Computed values

When H_i (q = 0) in orthorhombic ordered In0.2Ga0.8N (space group Imm2, No. 44) (30-atom host supercell) is calculated with hybrid DFT (HSE06), the computed widest gap in the density of states around EF is 1.837 eV and the computed ε(lowest unoccupied) − ε(highest occupied) is 0.000 eV. Experimentally, In0.2Ga0.8N (alloy, P63mc) has a band gap of 2.58 eV (film, 51 nm, band-edge photoluminescence peak). We ran hybrid DFT (HSE06) on Mn_Cr (q = 0) in rhombohedral AlCr3Mn2S8 (space group R-3m, No. 166) (28-atom host supercell) and found that its computed widest gap in the density of states around EF is 1.046 eV, its computed ε(lowest unoccupied) − ε(highest occupied) is 0.000 eV, its cell spin magnetic moment is 1 μ_B and its maximum site-projected spin moment is 4.413 μ_B. We ran rVV10 on I substituting for Te (next to 3 As) in Sn2As2Te5 (space group P-3m1) (1 in 20) and found that its computed widest gap in the density of states around EF is 0.274 eV and its computed ε(lowest unoccupied) − ε(highest occupied) is 0.000 eV. When a neutral Li vacancy in NaLiSiH6 (space group P312) (72-atom cell) is calculated with DD-RSH-CAM, the computed widest gap in the density of states around EF is 3.149 eV, the computed ε(lowest unoccupied) − ε(highest occupied) is 0.000 eV, the cell spin magnetic moment is 1 μ_B and the maximum site-projected spin moment is 0.052 μ_B. We ran GW (G₀W₀@r2SCAN) on Se substituting for S (site 2 of 3) in As2S5 (space group C2/c) (10% Se) and found that its computed widest gap in the density of states around EF is 2.261 eV and its computed ε(lowest unoccupied) − ε(highest occupied) is 2.261 eV. When undoped As2S5 (amorphous) is measured, the optical gap is 2.2 eV (optical absorption edge). We ran DD-RSH-CAM on Fe_Si in orthorhombic ZnSiO3 (space group Ibam, No. 72) (1 in every 8 substituted) (remark: doubtful) and found that its computed widest gap in the density of states around EF is 4.331 eV. When As_Te (site 1 of 3) in rhombohedral SnPb3SeTe3 (space group R3m, No. 160) (1 in every 12 substituted) is calculated with WC (remark: doubtful: the cells may differ in a second way, such as a distortion that only some of them made, so their differences needn't come from the stated change), the computed widest gap in the density of states around EF is 0.390 eV. We ran PBEsol+D3 on Cd_Hg in orthorhombic HgMg2S3 (space group Fdd2, No. 43) (dopant: Cd, 12.5%) and found that its computed widest gap in the density of states around EF is 1.907 eV and its computed ε(lowest unoccupied) − ε(highest occupied) is 1.907 eV. We ran LC-ωPBE on Al2MgO4 spinel (space group Fd-3m, No. 227) and found that its computed widest gap in the density of states around EF is 12.88 eV and its computed ε(lowest unoccupied) − ε(highest occupied) is 12.88 eV. When orthorhombic BiAg2O3 (space group Pnn2, No. 34) is calculated with HSEsol (remark: doubtful), the computed widest gap in the density of states around EF is 1.833 eV. Measurements on it find an optical gap of 1.25 eV (roughly, at an unstated temperature, by spectroscopic ellipsometry, on a polycrystal). We ran hybrid DFT (HSE06) on Tl substituting for Si (site 1 of 2) in FeSi2 (space group Cmce) (1 in 16) and found that its computed widest gap in the density of states around EF is 0.991 eV and its computed ε(lowest unoccupied) − ε(highest occupied) is 0.000 eV. When undoped FeSi2 (beta (orthorhombic), Cmce) is measured, the band gap is 0.81 eV (single crystal, 4 K, optical transmission). When Bi_Ga in wurtzite GaN (space group P6_3mc, No. 186) (1 in every 18 substituted) is calculated with TASK, the computed widest gap in the density of states around EF is 1.669 eV and the computed ε(lowest unoccupied) − ε(highest occupied) is 1.669 eV. Experimentally, undoped GaN (hexagonal, P63mc) has a band gap of 3.4 eV. When a neutral F vacancy (site 1 of 3) in CsY2F7 (space group Cmmm) (40-atom cell) is calculated with hybrid DFT (HSE06), the computed widest gap in the density of states around EF is 6.444 eV, the computed ε(lowest unoccupied) − ε(highest occupied) is 1.415 eV, the cell spin magnetic moment is 1 μ_B and the maximum site-projected spin moment is 0.053 μ_B. We ran DD-r2SCANH on MgCdZnSe3 (space group P3m1) and found that its computed widest gap in the density of states around EF is 2.658 eV and its computed ε(lowest unoccupied) − ε(highest occupied) is 2.658 eV. When trigonal SnGe2STe2 (space group P3m1, No. 156) is calculated with MS0, the computed widest gap in the density of states around EF is 0.576 eV and the computed ε(lowest unoccupied) − ε(highest occupied) is 0.576 eV. When MgO (space group Fm-3m) is calculated with BEEF-vdW, the computed widest gap in the density of states around EF is 4.645 eV and the computed ε(lowest unoccupied) − ε(highest occupied) is 4.645 eV. Measurements on it find a band gap of 7.7 eV (approximate). When Bi_Te in cubic Na3TeH (space group Pm-3m, No. 221) (1 in every 8 substituted) is calculated with v2-sregTM, the computed widest gap in the density of states around EF is 2.134 eV and the computed ε(lowest unoccupied) − ε(highest occupied) is 0.000 eV. We ran hybrid DFT (HSE06) on V_Ga (q = 0) in orthorhombic ordered In0.5Ga0.5As (space group Pmc2_1, No. 26) (32-atom host supercell) and found that its computed widest gap in the density of states around EF is 0.620 eV and its computed ε(lowest unoccupied) − ε(highest occupied) is 0.000 eV. When undoped In0.5Ga0.5As (alloy, F-43m) is measured, the band gap is 0.81 eV. When a freestanding sheet of GaInSTe is calculated with DFT (r2SCAN), the computed widest gap in the density of states around EF is 2.006 eV and the computed ε(lowest unoccupied) − ε(highest occupied) is 2.006 eV. We ran M06-SX on a neutral Te vacancy in BaSrTe2 (space group R-3m) (28-atom cell) and found that its computed widest gap in the density of states around EF is 2.209 eV, its cell spin magnetic moment is 0.000 μ_B and its maximum site-projected spin moment is 0.000 μ_B. We ran hybrid DFT (HSE06) on Zn substituting for Ti in rutile TiO2 (space group P42/mnm) (1 in 8) and found that its computed widest gap in the density of states around EF is 3.380 eV and its computed ε(lowest unoccupied) − ε(highest occupied) is 0.000 eV. Experimentally, undoped TiO2 (rutile, P42/mnm) has a band gap of 3.0 eV (direct). We ran DD-r2SCANH on γ-GaSe (space group R3m, No. 160) and found that its computed widest gap in the density of states around EF is 2.228 eV and its computed ε(lowest unoccupied) − ε(highest occupied) is 2.228 eV. Experimentally, GaSe (R3m) has a band gap of 2.1 eV (Photoluminescence). When monoclinic ordered GaP0.25As0.75 (space group Cm, No. 8) is calculated with hybrid DFT (HSE06), the computed widest gap in the density of states around EF is 1.686 eV and the computed ε(lowest unoccupied) − ε(highest occupied) is 1.686 eV. Experimentally, GaP0.25As0.75 (alloy, F-43m) has a band gap of 1.72 eV (film, photoluminescence). We ran DFT (PBEsol) on Sb substituting for S (site 1 of 2) in Ag2Al2S3Se (space group C2) (1 in 12) and found that its computed widest gap in the density of states around EF is 0.731 eV and its computed ε(lowest unoccupied) − ε(highest occupied) is 0.000 eV.